Calculated properties

At the PBEsol+D3(BJ) level, tetragonal As<sub>2</sub>CuIn<sub>3</sub>Se<sub>2</sub> (P-4m2) (remark: doubtful: it includes the strain energy of another functional's geometry) shows a formation enthalpy of -0.2 eV/atom.

According to DFT-HSE06, tetragonal intermetallic CrCu<sub>3</sub> (I4/mmm) has a magnetic moment per atom of 0.0 μ_B/atom.

At the DFT (LDA) level, GeSi5 (P2/c) (+3% biaxial strain in the (001) plane) shows an atomic volume of 21 Å³/atom.

According to AM05, Ba2Pd6GaAs (R-3m) (-1.5% uniaxial strain along [0001], other dimensions held) (remark: doubtful: the average over energy may be far from the value at the Fermi level itself, and can even change the other way) has a near-Fermi-level density of states (DOS, window half-width ≈ 0.2 eV) of 0.299 states/eV per atom.

At the DFT-PBEsol level, hexagonal CdSSeZn (P6<sub>3</sub>mc) (+1% (10-10) biaxial strain) shows a strain-induced change in total energy of 1.307 meV atom⁻¹ and a ⟨σ<sub>∥</sub>⟩ (tension positive) of 0.978 GPa.

According to PET-OMat-S (machine-learned potential), Y8AsP3Sb4 (I4/mmm) has a Hill-averaged shear modulus G<sub>H</sub> of 41.01 GPa, a polycrystalline Young's modulus (Hill) of 102.5 GPa, an elastic constant C<sub>11</sub> of 120.2 GPa, an elastic constant C<sub>12</sub> of 61.52 GPa, an elastic constant C<sub>13</sub> of 21.67 GPa and an elastic constant C<sub>33</sub> of 162.2 GPa.

According to DD-RSH-CAM, trigonal H<sub>2</sub>La<sub>2</sub>STe (P-3m1) has a calculated min. direct gap of 2.613 eV.

According to DFT-PBEsol, SrNb2O6 (P-31m) (-0.8% biaxial strain in the (0001) plane) (remark: doubtful) has a hole effective mass (harmonic mean over directions) of 3.600 m_0.

According to DFT-PBEsol, tetragonal Ba<sub>2</sub>IrCuO<sub>6</sub> (barium iridium copper oxide) (I4/m) (+2% (100) biaxial strain) (remark: doubtful: a missing or small moment may come from starting with too little spin, or none) has a near-Fermi-level density of states (DOS, window half-width ≈ 0.2 eV) of 1.048 states/eV per atom, a highest spin moment of any atom of 0.000 μB and a strain-induced change in total energy of 6.037 meV atom⁻¹.

At the DFT-r2SCAN level, rhombohedral VCoNiSi<sub>3</sub> (vanadium cobalt nickel silicide) (R3m) shows an onset of the high-absorption region (α ≥ 10/μm) of 1.235 eV, a reflectance at 589 nm of 49.93 %, an index of refraction at 589 nm of 4.693, a k (589 nm) of 2.255, an index of refraction at 193 nm of 1.796 and a k (193 nm) of 2.593.

At the r2SCAN-L level, In3GaSn4 (Cmmm) shows a calculated energy gap of 0.0 eV.

At the MACE-MPA-0 (machine-learned potential) level, orthorhombic intermetallic Ca<sub>3</sub>Zn (Cmcm) shows an atomic volume of 34 Å³/atom.

At the DFT-HSE06 level, trigonal Mg<sub>2</sub>O<sub>4</sub>Si (P-3m1) (under uniaxial strain of -0.75% in the [1-100] direction) shows an onset of the high-absorption region (α ≥ 10/μm) of 7.732 eV, a reflectance at 589 nm of 5.405 %, an index of refraction at 589 nm of 1.606, a k (589 nm) of 0.000, an index of refraction at 193 nm of 1.763 and a k (193 nm) of 0.000. In the lab, unstrained Mg2O4Si (forsterite) shows a refractive index of 1.67 (at 589 nm, single value for birefringent crystal).

At the PBEsol+DMFT level, L12 Co<sub>3</sub>Pt ((110)-plane biaxial strain: -2.4%, cell clamped out of plane) shows a highest long-lived on-site d-electron moment in the paramagnetic (PM) phase of 0.721 μB, a maximum equal-time d-shell moment of 1.608 μB and an effective mass enhancement of 2.038.

At the r2SCAN+D3(BJ)-ATM level, tetragonal CdO<sub>2</sub>S<sub>12</sub>Si<sub>4</sub>Sr<sub>4</sub>Zn (P-4) (under uniaxial strain of +1% in the [100] direction) shows an atomic volume of 23 Å³/atom.

According to TASK, tetragonal Ba<sub>3</sub>CaSe<sub>4</sub> (barium calcium selenide) (P4/mmm) has a calculated energy gap of 3.3 eV.

At the DFT-PBEsol level, rhombohedral Mg<sub>2</sub>ZrPbO<sub>6</sub> (magnesium zirconium lead oxide) (R3) (remark: doubtful) shows a hole effective mass (harmonic mean over directions) of 2.107 m_0.

At the DFT-HSE06 level, tetragonal SrInAlSe<sub>4</sub> (strontium indium aluminum selenide) (P4/nbm) shows a calculated min. direct gap of 2.811 eV.

At the DFT-r2SCAN level, tetragonal intermetallic Mn<sub>2</sub>Pd<sub>3</sub> (I4/mmm) (collinear up-up-down state) shows a near-Fermi-level density of states (DOS, window half-width ≈ 0.4 eV) of 0.373 states/eV per atom, an electron spin polarization in an energy window around E<sub>F</sub> of -3.89 %, a highest spin moment of any atom of 4.171 μB and an energy difference ΔE with respect to the FM-initialised solution of -33.46 meV per Mn atom. Experiment gives Mn2Pd3 (phase not stated) an ordered moment of 4.3 μB (for Mn, neutron diffraction).

According to MS2, trigonal PbSeTe<sub>2</sub>Zn<sub>2</sub> (P3m1) has a calculated min. direct gap of 1.161 eV.

At the DFT-r2SCAN level, trigonal C<sub>4</sub>SiTaTi<sub>2</sub> (P3m1) ((10-10)-plane biaxial strain: -4.5%, cell clamped out of plane) shows a near-Fermi-level density of states (DOS, window half-width ≈ 0.2 eV) of 0.245 states/eV per atom, a strain-induced change in total energy of 76.70 meV atom⁻¹ and a ⟨σ<sub>∥</sub>⟩ (tension positive) of -23.45 GPa.

According to PET-OMat-S (machine-learned potential), monoclinic Br<sub>6</sub>HfSe<sub>2</sub>Zn<sub>3</sub> (P2<sub>1</sub>/c) has an atomic volume of 29 Å³/atom.

According to PET-OMat-S (machine-learned potential), monoclinic C<sub>6</sub>Ge<sub>6</sub>Si<sub>3</sub>Sn (Pm) (-1% (001) biaxial strain) has an atomic volume of 14 Å³/atom.

According to LDA (VWN), cubic intermetallic VReFe<sub>4</sub> (F-43m) has a magnetic moment per atom of 0.5 μ_B/atom.

According to DFT-r2SCAN, Ba4Sn3Ge9 (Cm) (+1.6% uniaxial strain along [001]) has an atomic volume of 27 Å³/atom.

At the rSCAN level, trigonal Mg<sub>5</sub>Se<sub>4</sub>Te<sub>2</sub>Zn (P3m1) shows a calculated min. direct gap of 1.320 eV.

At the MEAM (force field) level, MnFe6Ni7 (P4/mmm) (remark: without LO-TO splitting) shows a highest Γ-point phonon frequency of 267 cm^-1.

At the sX-LDA level, Hf3S5Se (R3) shows a calculated min. direct gap of 1.804 eV. Experiment gives Hf3S5Se (alloy, P-3m1) a band gap of 1.73 eV (300 K, optical absorption edge).

According to DFT-PBEsol, Ta3Ag (Cmmm) (at 8 GPa) has a bulk elastic modulus of 219 GPa.

At the PET-OMat-S (machine-learned potential) level, tetragonal Nb<sub>4</sub>CrCuB<sub>4</sub> (niobium chromium copper boride) (P4/m) shows an elastic constant C<sub>44</sub> of 202.2 GPa, a ν<sub>VRH</sub> of 0.232, a polycrystalline longitudinal sound velocity of 7.744 km/s, a transverse wave speed c<sub>T</sub> in a polycrystalline solid of 4.575 km/s and a θ<sub>D</sub> from elastic constants of 666.2 K.

According to DFT-PBEsol, orthorhombic intermetallic WCrNi<sub>6</sub> (Pmm2) has an atomic volume of 11 Å³/atom.

According to DFT-HSE06, CsRbVF2Br4 (I-4m2) has a unit-cell edge length a of 7.742 angstrom, a lattice parameter c of 9.897 angstrom, a crystallographic density D<sub>x</sub> of 3.510 g cm⁻³ and a mean NN distance of 2.530 angstrom.